Computed values

Ba(ClO3)2 [Fdd2]
functional: DFT-HSE06
theoretical least direct gap: 7.24 eV

Mg3WN4 [Pmn21]
functional: G0W0 with the Bethe-Salpeter equation (from r²SCAN)
energy of the lowest direct exciton by G0W0 and the Bethe-Salpeter equation: 4.43 eV
binding energy of the lowest singlet exciton on G0W0's levels: 1.054 eV

Ti2VO4 [Cc]
functional: DFT-HSE06
Young's modulus in HSE06: 117 GPa
shear modulus: 43 GPa
bulk modulus: 151 GPa
shear modulus of the softest plane and direction: 18.6 GPa

rhombohedral Bi₂GeTe₄ [R3̄m, no. 166]
functional: DFT-HSE06
theoretical band gap: 1.01 eV
experiment: band gap 0.18 eV

hexagonal intermetallic WRu₃ [P6̄m2, no. 187]
functional: DFT-r2SCAN
volume: 14.1 Å³ per atom

Cd2ZnSe3 [Cmc21]
functional: HSE06+D3
theoretical band gap: 1.88 eV
experiment: Cd2ZnSe3 (alloy, P63mc): band gap 1.99 eV (295 K, photoluminescence)

YAl7N8 [Cm]
functional: DFT-r2SCAN
net moment: 0.00 μB per atom

tetragonal intermetallic Ti₂Mn₄Al₃ [I4/mmm, no. 139], double counting: fixed, bands: pbesol, kelvin: 600
functional: PBEsol+DMFT at 600 K with a fixed double counting
magnetic ions' share of the states at the poorer edge of the gap by DMFT, taken as 0 if there is no gap or a wide band sets it: 0.00 %
mean lasting moment of the Mn atoms by DMFT: 1.65 μB

Ti3AlC2 [P63/mmc], temperature: 300, doping: 20
functional: DFT-r2SCAN
theoretical band gap of the bands used, negative for an overlap: -1.90 eV

colquiriite-type LiCaFeF₆
functional: r²SCANh
volume: 12.2 Å³ per atom

NiAs-type nickel bismuthide [P6₃/mmc, no. 194]
functional: DFT-PBEsol
density: 11.79 g/cm³
energy above competing phases: 4 meV/atom
states at Fermi level: 0.65 per eV per atom

La2CuSn6 [Amm2]
functional: DFT-r2SCAN
volume: 27.1 Å³ per atom

monoclinic Er₃NiSi₃ (erbium nickel silicide) [C2/m, no. 12]
functional: DFT-r2SCAN
energy of formation: -0.88 eV per atom

Cr2AlC MAX phase [P63/mmc]
functional: DFT-r2SCAN
bulk modulus: 167 GPa
experiment: bulk modulus 166 GPa (anvil cell compression)

monoclinic CaNbO₄ (calcium niobium oxide) [P2₁/c, no. 14]
functional: DFT-r2SCAN
net moment: 0.00 μB per atom

anti-Ruddlesden–Popper Ca₄As₂O [I4/mmm, no. 139]
functional: r²SCAN+rVV10
energy of formation: -1.98 eV per atom

rhombohedral Pt₂Te₃ (platinum telluride) [R3̄m, no. 166]
functional: DFT-HSE06
theoretical band gap: 0.00 eV

tetragonal YNiC (yttrium nickel carbide) [P4₂/mmc, no. 131], compare: mixture
functional: DFT-PBEsol
volume in PBEsol: 14.76 Å³ per atom
formation energy in PBEsol: -0.432 eV per atom

Hf2NbAl [Cmcm], (010) surface
functional: DFT-r2SCAN
surface energy: 2.09 J/m²

α-CdSO4 [Pmn21]
functional: AFQMC on cohesion (against r²SCAN)
correction by AFQMC to the cohesive energy: -0.05 eV per atom

tetragonal Sr₂ZnReO₆ (strontium zinc rhenium oxide) [I4/m, no. 87], (101)-oriented surface
functional: DFT-r2SCAN
surface energy: 0.91 J/m²

orthorhombic yttrium orthoaluminate (YAlO₃) [Pnma, no. 62]
functional: DFT-HSE06
energy of formation: -3.47 eV per atom
experiment: formation enthalpy -1813.4 kJ/mol (perovskite, 298 K)

trigonal Ga₂Al₄O₉ (gallium aluminum oxide) [P3̄c1, no. 165]
functional: G0W0@HSE06
least direct gap by G0W0 from HSE06: 8.29 eV
excess of the least direct gap over the band gap by G0W0 from HSE06: 0.05 eV

tetragonal intermetallic Fe₄Al₃(001) surface [I4/mmm, no. 139]
functional: DFT-r2SCAN
surface energy: 1.33 J/m²